Au2 Bi1 Ge2 Sb1 (Pm), +1% strain applied along the [001] axis; r2SCAN; softest optical mode frequency at q = 0 (negative if unstable) 39.08 cm⁻¹
Ni2 Pt1 Ru3 (P3m1); PET-OMat-S (machine-learned potential); softest optical mode frequency at q = 0 (negative if unstable) 60.01 cm⁻¹
Ag1 H1 S1 Zn1 (R-3m), at the lattice parameters of NaZnSH; PBEsol; softest optical mode frequency at q = 0 (negative if unstable) -134.2 cm⁻¹; direction-averaged optical dielectric constant 8.698; isotropically averaged refractive index n(λ → ∞) 2.949; birefringence n∥ − n⊥ relative to the optic axis 0.055
Na1 Se2 Ti1 (I-4m2); MACE-MPA-0 (machine-learned potential); softest optical mode frequency at q = 0 (negative if unstable) 54.55 cm⁻¹
O5 S1 Se1 Tl2 (P1), at the lattice parameters of Cs2SeSO5; MACE-MPA-0 (machine-learned potential); softest optical mode frequency at q = 0 (negative if unstable) 19.54 cm⁻¹
Al3 As5 B2 (Imm2), (100) plane strained biaxially by -3%; HSE06; softest optical mode frequency at q = 0 (negative if unstable) 77.55 cm⁻¹
Pb3 Se4 Sn1 (C2/m); r2SCAN; softest optical mode frequency at q = 0 (negative if unstable) -27.22 cm⁻¹
Ag1 Ga2 Pd1 Ti2 (P-6m2), under 12 GPa pressure; HSEsol; softest optical mode frequency at q = 0 (negative if unstable) 84.45 cm⁻¹
ordered Hg0.75Cd0.25Se0.25Te0.75 (Pmm2); PBEsol; softest optical mode frequency at q = 0 (negative if unstable) 19.04 cm⁻¹
9R-BaRuO3, -2.4% strain applied along the [11-20] axis; r2SCAN; softest optical mode frequency at q = 0 (negative if unstable) 70.10 cm⁻¹
Cl2 I4 K2 Sn1 (C2/m); PET-OMat-S+D3(BJ) (machine-learned potential); softest optical mode frequency at q = 0 (negative if unstable) -26.39 cm⁻¹
rock-salt InN (Fm-3m), -2.4% biaxial strain in the (110) plane; PBEsol; softest optical mode frequency at q = 0 (negative if unstable) 273.4 cm⁻¹
Mo2SiGe3 (Amm2); PET-MAD-S 1.6 (machine-learned potential); softest optical mode frequency at q = 0 (negative if unstable) 158.1 cm⁻¹
MoSi2-type Au2Al, (001) biaxial strain, ε∥ = +1%, ε⊥ = 0; PBEsol+SOC; softest optical mode frequency at q = 0 (negative if unstable) 88.17 cm⁻¹
Cu2 Ni1 Sn2 (P-6m2), [1-100]–[0001] shear strain: +3.6%; r2SCAN; softest optical mode frequency at q = 0 (negative if unstable) 84.85 cm⁻¹
ZrMnAu4 (C2/m); r2SCAN; softest optical mode frequency at q = 0 (negative if unstable) 64.58 cm⁻¹
MgZrNi2 (Fm-3m), +0.75% shear strain between [001] and [110]; vdW-DF2; softest optical mode frequency at q = 0 (negative if unstable) 110.6 cm⁻¹
MgLaCuP2 (P3m1), -0.8% biaxial strain in the (11-20) plane; r2SCAN; softest optical mode frequency at q = 0 (negative if unstable) 94.16 cm⁻¹; direction-averaged optical dielectric constant 12.06; isotropically averaged refractive index n(λ → ∞) 3.473
Ba3Al4O9 (R-3m); MACE-MPA-0+D3(BJ) (machine-learned potential); softest optical mode frequency at q = 0 (negative if unstable) 56.06 cm⁻¹
Cu2 S4 V1 (P-42m), (001) biaxial strain, ε∥ = +2.4%, ε⊥ = 0; r²SCAN+D3(BJ); softest optical mode frequency at q = 0 (negative if unstable) 83.36 cm⁻¹
ordered Cd0.4Hg0.4Zn0.2S (I-4m2); PET-OMat-S (machine-learned potential); softest optical mode frequency at q = 0 (negative if unstable) 27.07 cm⁻¹
Cd1 In1 La2 (P4/mmm); HISS; softest optical mode frequency at q = 0 (negative if unstable) 78.98 cm⁻¹
orthorhombic ZnAs, -0.8% strain applied along the [010] axis; r2SCAN; softest optical mode frequency at q = 0 (negative if unstable) 57.15 cm⁻¹; average lattice thermal conductivity at room temperature 3.386 W/m·K; direction-averaged lattice contribution to the thermal conductivity at room temperature with every element isotopically pure 3.402 W/m·K [experiment: unstrained ZnAs (Pbca): thermal conductivity = 2 W/(m K) (295 K, total conductivity measured at 2-400 K)]
Mo1 S6 W2 (Cm); GFN1-xTB (tight binding) (remark: doubtful: it relaxed to a cell whose proportions differ from the given one's by over 8%); softest optical mode frequency at q = 0 (negative if unstable) 94.37 cm⁻¹